DFT results

L21 Co2MnGe by rev-vdW-DF2 => mean atomic volume 11.6 Å^3/atom
NaB3O5 [#14] by revTPSS => mean atomic volume 11.4 Å^3/atom [lab value: volume 11.12 Å³/atom (diffraction)]
CaGeO3 perovskite [#62] by MS2 => mean atomic volume 10.3 Å^3/atom [lab value: volume 10.32 Å³/atom (diffraction)]
CdI2-type TiCl2 [#164] by GGA-PBE => mean atomic volume 24.3 Å^3/atom
Co2Al5 [#194] by GGA-PBE => mean atomic volume 13.8 Å^3/atom [lab value: volume 13.67 Å³/atom (diffraction)]
A15 Cr3Ga [#223] by HSEsol => mean atomic volume 14.8 Å^3/atom [lab value: volume 12.58 Å³/atom (diffraction)]
rutile TiO2 [P42/mnm] by optB86b-vdW => mean atomic volume 10.5 Å^3/atom [lab value: volume 10.38 Å³/atom (diffraction)]
alpha-Cd3P2 [#137] by vdW-DF2 => mean atomic volume 27.1 Å^3/atom [lab value: Cd3P2 (Pn-3m): volume 22.25 Å³/atom (diffraction)]
chalcopyrite AgGaS2 [#122] by revTPSS => mean atomic volume 21.7 Å^3/atom [lab value: volume 21.15 Å³/atom (diffraction)]
cristobalite-type BPO4 by vdW-DF2 => mean atomic volume 10.9 Å^3/atom [lab value: volume 10.38 Å³/atom (diffraction)]
CeSn3 [#221] by AM05 => mean atomic volume 24.9 Å^3/atom [lab value: volume 26.14 Å³/atom (diffraction)]
chalcopyrite AgInS2 [I-42d] by LDA => mean atomic volume 23.1 Å^3/atom [lab value: volume 24.16 Å³/atom (diffraction)]
Zn3As2 [P42/nmc] by LDA => mean atomic volume 19.2 Å^3/atom [lab value: volume 20.33 Å³/atom (diffraction)]
EuIn2As2 [P63/mmc] by HSEsol => mean atomic volume 27.1 Å^3/atom [lab value: volume 27.42 Å³/atom (90 K, diffraction)]
B20 RuGe [P213] by revTPSS => mean atomic volume 14.0 Å^3/atom
TbScO3 [Pnma] by r2SCANh => mean atomic volume 12.2 Å^3/atom [lab value: volume 12.39 Å³/atom (diffraction)]
rhombohedral Ni3S2 by r2SCANh => mean atomic volume 13.0 Å^3/atom [lab value: volume 13.50 Å³/atom (diffraction)]
hexagonal CuSe by RPBE => mean atomic volume 21.4 Å^3/atom [lab value: volume 19.31 Å³/atom (diffraction)]
orthorhombic perovskite SmScO3 by vdW-DF-cx => mean atomic volume 12.6 Å^3/atom [lab value: volume 12.70 Å³/atom (diffraction)]
Bi2Hg3S2Cl8 [#12] by PBE0 => mean atomic volume 27.9 Å^3/atom [lab value: volume 26.40 Å³/atom (293 K, diffraction)]
CuNb3O8 [#14] by vdW-DF3-opt2 => mean atomic volume 11.6 Å^3/atom [lab value: volume 11.67 Å³/atom (diffraction)]
PrNi5 [P6/mmm] by rVV10 => mean atomic volume 14.5 Å^3/atom [lab value: volume 14.17 Å³/atom (diffraction)]
Ni3P [I-4] by GGA-PBEsol => mean atomic volume 10.5 Å^3/atom [lab value: volume 10.98 Å³/atom (diffraction)]
InTe [Fm-3m] by LAK => mean atomic volume 32.6 Å^3/atom [lab value: volume 29.22 Å³/atom (diffraction)]